PET-OMat-S (machine-learned potential) run on γ-P3N5 [Imm2] finished: volume = 9.7 Å³ per atom [experimental value: volume 9.25 Å³/atom (diffraction)]
GGA-PBE run on NaLaTi2O6 [P4/mmm] (remark: doubtful: it includes the strain energy of another functional's geometry) finished: formation enthalpy = -3.02 eV atom⁻¹
GGA-PBE run on orthorhombic Hf3N2O3 [Cmcm], under an applied pressure of 6 GPa finished: computed minimum direct band gap = 3.572 eV
r²SCAN run on TaTi2C2Si [P3m1] finished: formation enthalpy = -0.88 eV atom⁻¹
DFT-LDA run on monoclinic YAl3O6 [C2/m] finished: computed bandgap = 4.27 eV
GGA-PBEsol run on tetragonal Cu2InAlSe4 [I-4] finished: lattice parameter along the a axis = 5.663 Å, lattice parameter c = 11.32 Å, calculated density = 5.350 g cm⁻³, mean NN distance = 2.423 Å, shortest Se nearest-neighbour distance = 2.391 Å, first-shell Se bond distance (max.) = 2.605 Å
GGA-PBE run on tetragonal RbO3 (rubidium ozonide) [I4/mcm] finished: volume = 20.0 Å³ per atom
GGA-PBEsol run on 21R-silicon carbide [R3m], +4.5% strain along [1-100], no Poisson relaxation finished: directionally averaged hole effective mass (harmonic mean) = 0.548 m_e, E(ε) − E(0) = 30.24 meV per atom, σ (uniaxial, tension positive) = 20.21 GPa [experimental value: unstrained SiC (phase not stated): hole mass 1 m_e (mean value)]